Computed values

Compound; Space group; System; lab value; Functional; Result
InGa2S3; C2/c; -; -; r²SCAN+rVV10; average volume per atom 23 Å3/atom
MgNiCu; Imma; -; -; DFT-r2SCAN; net magnetization 0.0 μB per atom
BaPdSe2; Cmcm; -; -; DFT-r2SCAN; formation enthalpy -1.4 eV per atom
Cs2CuBi; Cmcm; H in an interstitial position; -; r²SCAN, against HSE06's band edges; "donor ionization energy 0.93 eV; acceptor ionization energy 0.79 eV; distance of the deepest charge transition level from the closer band edge 0.55 eV; E_f(H_i⁺, EF = E_VBM) 0.61 eV"
LaNi4Si; Cmmm; -; -; DFT-PBEsol; incompressibility 154 GPa
SrCa2GeI2; F222; -; -; r²SCAN+rVV10; incompressibility 27 GPa
LiSbSe2; Fd-3m; -; -; r²SCAN+rVV10; net magnetization 0.0 μB per atom
TiAl3-type NbGa3; -; (112) slab; -; DFT-r2SCAN; surface energy 1.4 J/m2
KSi2As2; Immm; -; -; r²SCAN+rVV10; "ρ_calc 3.01 g cm⁻³; E_hull (compound itself excluded from the hull) 8 meV atom⁻¹; cohesive energy (E_coh) 3.70 eV per atom"
Ba2MnO4; Pnma; -; -; DFT-r2SCAN; "shear modulus μ 25 GPa; E-modulus 68 GPa"
PaGe; P6_3/mmc; -; -; DFT-r2SCAN; incompressibility 92 GPa
Nb3Cr3C; Fd-3m; -; -; DFT-r2SCAN; "ρ_calc 7.81 g cm⁻³; E_hull (compound itself excluded from the hull) 139 meV atom⁻¹; cohesive energy (E_coh) 5.45 eV per atom; DOS at the Fermi level 0.19 per eV per atom"
Ca2NF; I4_1/amd; (101) slab, atoms: as cut; -; DFT-r2SCAN; "ionisation potential from a semi-local functional 2.47 eV; E_vac − E_CBM (semilocal DFT) 0.26 eV"
SnGe4Si3; P-43m; -; -; the study of doping limits (r²SCAN, against HSE06's band edges); "p-type doping limit relative to the valence band maximum -1.55 eV; n-type doping limit below the CBM -0.69 eV"
ZnAl2SiN4; Pnma; -; -; DFT-r2SCAN; net magnetization 0.0 μB per atom
Ba7BiCu4Ir4O24; P-4; -; -; r²SCAN+U; "max. atomic moment 1.08 μ_B; saturation magnetic polarisation Js 0.00 T; energy by which FM order is favored over the best competing order -17 meV per magnetic atom"
SiAsS; Pnna; anion: S; -; HSE06+D3; hydrolysis reaction energy ΔE for H2S generation -1.21 eV per H₂O
CsAlTe2; C2/m; -; -; DFT-HSE06; theoretical bandgap energy 2.6 eV
Mg3Be10N8; P-3m1; -; -; DFT-r2SCAN; average volume per atom 8 Å3/atom
ScGa2RhO6; P2_1/m; -; -; DFT-r2SCAN; average volume per atom 11 Å3/atom
Ti3GeO8; P-4m2; -; -; DFT-r2SCAN; net magnetization 0.0 μB per atom
InGaS3; Pnnm; -; InGaS3 (P61): band gap = 2.73 eV (imaging spectroscopic ellipsometry); DFT-HSE06; theoretical Eg (direct) 2.88 eV
Al2GeO5; C2/c; -; -; DFT-HSE06; "theoretical Eg (direct) 6.16 eV; theoretical band-gap energy (incl. SOC) 6.14 eV"
Al2GeS4; P-3m1; -; -; r²SCAN+D4; incompressibility 39 GPa